First-principles data

According to r2SCAN meta-GGA, Li₈TiO₆ [P6₃cm, #185] has a V/N of 9.4 Å^3/atom.

At the DFT (PBEsol) level, MgSn₃ [Pm3̄m, #221] shows a V/N of 25.0 Å^3/atom.

At the r2SCAN+rVV10 level, HgGa₄As₄Se [R3m, #160] shows a V/N of 23.6 Å^3/atom.

According to r2SCAN meta-GGA, Sm2Pd3Si5 [Ibam] has a V/N of 17.2 Å^3/atom.

According to r2SCAN meta-GGA, ordered Hg₀.₂₅Zn₀.₇₅Te [I4̄2m, #121] has a V/N of 30.1 Å^3/atom.

Experimentally, YNb6Sn6 (P6/mmm) has a volume of 20.92 Å³/atom (293 K, diffraction). At the r2SCAN meta-GGA level, YNb₆Sn₆ [P6/mmm, #191] shows a V/N of 21.4 Å^3/atom.

At the r2SCAN meta-GGA level, RbC₆ [P6₃/mmc, #194] shows a V/N of 12.9 Å^3/atom.

At the r2SCAN+rVV10 level, Sr₃Ge₂Sb₄ [P2₁/c, #14] shows a V/N of 32.8 Å^3/atom.